ordered ZnS0.6Se0.4 (space group #8) by AM05 (remark: doubtful: it includes the strain energy of another functional's geometry) => formation energy -0.66 eV per atom
NbMoSe3Te (space group #156) by PBE+D3(BJ) => formation energy -0.62 eV per atom
BaSrZr2O6 (space group #121) by DFT-PBE => formation energy -3.28 eV per atom
ordered Sn0.5Ge0.5O2 (space group #65) by DFT-PBEsol => formation energy -1.72 eV per atom
pre-perovskite PbTiO3 (space group #87) by MS2 (remark: doubtful: it includes the strain energy of another functional's geometry) => formation energy -2.44 eV per atom [experiment: PbTiO3 (tetragonal, P4mm): formation enthalpy -1145.2 kJ/mol (298 K)]
Ti3Sn (space group #221) by PET-MAD-S 1.6 (machine-learned potential) => formation energy -0.32 eV per atom
PbCaTi2O6 (space group #123) by SevenNet-0 (machine-learned potential) => formation energy -2.72 eV per atom
RuAl2 (space group #139) by WC => formation energy -0.65 eV per atom
PbTiTa2Se8 (space group Cm) by AM05 (remark: doubtful: it includes the strain energy of another functional's geometry) => formation energy -0.56 eV per atom
PdGe (space group #194) by rVV10 (remark: doubtful: it includes the strain energy of another functional's geometry) => formation energy -0.04 eV per atom
HfTa2WC4 (space group #160) by rVV10 (remark: doubtful: it includes the strain energy of another functional's geometry) => formation energy -0.47 eV per atom
Cd2Si2S3Te3 (space group #12) by PET-OMAD-S (machine-learned potential) (remark: doubtful: it includes the strain energy of another functional's geometry) => formation energy -0.21 eV per atom
SiC2O6 (space group #21) by DFT-PBEsol => formation energy -1.46 eV per atom
alpha-NiS, initial symmetry P63/mmc by RPBE (remark: doubtful: it includes the strain energy of another functional's geometry) => formation energy -0.18 eV per atom [experiment: formation enthalpy -92.8 kJ/mol, or -0.481 eV/atom (NiAs type, 298 K)]
ZrSiGe2 (space group #156) by DFT-PBEsol (remark: doubtful: it includes the strain energy of another functional's geometry) => formation energy 0.30 eV per atom
Ca4ZnBi (space group #99) by PET-MAD-S 1.6 (machine-learned potential) => formation energy -0.48 eV per atom
ZrNi5 (space group F-43m) by MACE-MPA-0 (machine-learned potential) => formation energy -0.32 eV per atom [experiment: formation enthalpy -209.9 kJ/mol (powder, calorimetry)]
MgAgZnPb (space group #216) by DFT-PBEsol => formation energy 0.09 eV per atom
AlB2N2P (space group #44) by DFT-r2SCAN (remark: doubtful: it includes the strain energy of another functional's geometry) => formation energy -0.73 eV per atom
NbMoCSi (space group #156), P3m1 site ordering, fraction of unlike pairs = 57% by DFT-PBEsol => formation energy -0.26 eV per atom
ordered SnS0.125Se0.875 (space group #6) by DFT (LDA) => formation energy -0.51 eV per atom
BaSnO3 (space group Imma), started as Imma by DFT-r2SCAN (remark: doubtful: it includes the strain energy of another functional's geometry) => formation energy -2.50 eV per atom
epsilon-Au3In by LAK (remark: doubtful: it includes the strain energy of another functional's geometry) => formation energy -0.07 eV per atom
Fe3Ga (space group I4/mmm) by PET-OMat-S (machine-learned potential) (remark: not the ground state; doubtful: it relaxed to a cell whose proportions differ from the given one's by over 8%) => formation energy -0.10 eV per atom
LiAgPtSn (space group #216) by DFT-PBEsol => formation energy -0.44 eV per atom
La2CrVO6 (space group #148) by DFT-PBEsol (remark: not the ground state) => formation energy -2.91 eV per atom
NiAs-type CrSb by DFT (LDA) => formation energy 0.19 eV per atom [experiment: formation enthalpy -5.999 kJ/mol (powder, 298 K, high-temperature direct synthesis calorimetry)]
Ga3Al3As2PSb3 (space group #157), P31m site ordering, fraction of unlike pairs = 33% by DFT (LDA) (remark: doubtful: it includes the strain energy of another functional's geometry) => formation energy -0.24 eV per atom
Al8P7As (space group Cm) by DFT-PBE => formation energy -0.61 eV per atom
CsRbZrF6 (space group #164), P-3m1 site ordering, fraction of unlike pairs = 0% by DFT-PBEsol => formation energy -3.43 eV per atom
CdZnSSe (space group P3m1) by MACE-MPA-0 (machine-learned potential) => formation energy -0.66 eV per atom
ZrPtS2Se2 (space group P2/m) by PBE+D3(BJ) => formation energy -0.87 eV per atom